Simulation summary

AM05 predicts that tetragonal BaC2 in I4/mmm has a volume of 22.6 A^3/atom.

Experiment gives AlCl3 (C2/m) a volume of 22.09 Å³/atom (diffraction). MACE-MPA-0 (machine-learned potential) gives AlCl3 in Pm-3m a volume of 25.9 A^3/atom.

r²SCAN predicts that Ti2NbVN4 in C2/m has a volume of 9.7 A^3/atom.

GFN1-xTB (tight binding) gives Sn3Si in P-4m2 a volume of 30.7 A^3/atom.

As measured, CaCO3 (Ama2) at ambient pressure has a volume of 12.22 Å³/atom (diffraction). GGA-PBE gives vaterite CaCO3 (Ama2 model) (at 5 gigapascals) a volume of 11.8 A^3/atom.

GGA-PBEsol gives Si3C in P3m1 ((0001) biaxial strain, ε = +1.6%) a volume of 15.2 A^3/atom.

PET-MAD-S 1.6 (machine-learned potential) predicts that InGa3Sb4 in P3m1 has a volume of 30.4 A^3/atom.

DFT-LDA gives Cs3YBr6 in Fm-3m (at 3 gigapascals) a volume of 37.3 A^3/atom.

GFN1-xTB (tight binding) predicts that InAlP2 in P-4m2 has a volume of 23.8 A^3/atom.

MACE-MPA-0 (machine-learned potential) predicts that Co3Ni2Si10 in C2/m (-3% uniaxial deformation along [010]) has a volume of 13.0 A^3/atom.

PET-MAD-S 1.6 (machine-learned potential) predicts that NbMo3C2N2 in P3m1 (+3.6% biaxial strain in the (0001) plane) has a volume of 11.0 A^3/atom.

DFT-LDA predicts that AlIn3O6 in R-3 has a volume of 11.4 A^3/atom.

GGA-PBEsol predicts that Y6ScAlN8 in C2/m has a volume of 13.2 A^3/atom.

Measurements on unstrained CaMg2As2 (P-3m1) find a volume of 23.26 Å³/atom (diffraction). PBE+D4 predicts that CaMg2As2 in P-3m1 (-0.8% biaxial strain in the (0001) plane) (remark: doubtful: the cell isn't fully relaxed) has a volume of 23.1 A^3/atom.

MACE-MPA-0 (machine-learned potential) predicts that NbWC in P4/nmm has a volume of 13.3 A^3/atom.

GGA-PBE predicts that FeTeS in P21/c has a volume of 17.3 A^3/atom.

SevenNet-l3i5 (machine-learned potential) gives Na2V2O3S3 in R3m a volume of 15.0 A^3/atom.

DFT-LDA predicts that RuPtCu2Al8 in C222 ((001) biaxial strain, ε = -0.75%) has a volume of 14.7 A^3/atom.

GFN1-xTB (tight binding) gives In3P2As in P3m1 a volume of 27.0 A^3/atom.

In experiments on unstrained KMgSb (P4/nmm), the volume is 31.65 Å³/atom (diffraction). DFT-LDA predicts that KMgSb in P4/nmm ((001) biaxial strain, ε = -3%) has a volume of 28.5 A^3/atom.

PET-OMat-S+D3(BJ) (machine-learned potential) gives Sn3SiO8 in C2/m a volume of 11.1 A^3/atom.

In experiments on SiC (24-layer polytype, R3m), the volume is 10.37 Å³/atom (diffraction). r2SCAN+D3(BJ) predicts that SiC in P-6m2 has a volume of 8.9 A^3/atom.

GGA-PBE gives In2AlBi3 in P3m1 a volume of 37.5 A^3/atom.

As measured, InVO4 (Cmcm) has a volume of 13.53 Å³/atom (diffraction). SevenNet-0 (machine-learned potential) gives InVO4 in Cmcm a volume of 14.3 A^3/atom.

r²SCAN gives Sc2InN3 in P-3m1 ((10-10) biaxial strain, ε = +2%) a volume of 12.1 A^3/atom.

Measurements on AlN (P63mc) find a volume of 10.43 Å³/atom (diffraction). PET-MAD-S 1.6+D3(BJ) (machine-learned potential) gives wurtzite AlN a volume of 10.3 A^3/atom.

In experiments on Sc2O3 (Ia-3), the volume is 11.92 Å³/atom (diffraction). r²SCAN gives Sc2O3 in R-3c a volume of 11.7 A^3/atom.

GGA-PBE gives TaNbCN in Pmm2 a volume of 11.2 A^3/atom.

PET-OMat-S (machine-learned potential) gives MnAs in Pnma ((001) biaxial strain, ε = -1.5%) a volume of 14.0 A^3/atom.

As measured, CoIn2 (Fddd) has a volume of 18.46 Å³/atom (diffraction). RPBE predicts that CoIn2 in C2/c has a volume of 19.3 A^3/atom.

DFT-LDA predicts that CuAsF4 in Cmmm (at 12 gigapascals) has a volume of 11.5 A^3/atom.

MACE-MPA-0 (machine-learned potential) gives SrPbSn in P63/mmc a volume of 34.6 A^3/atom.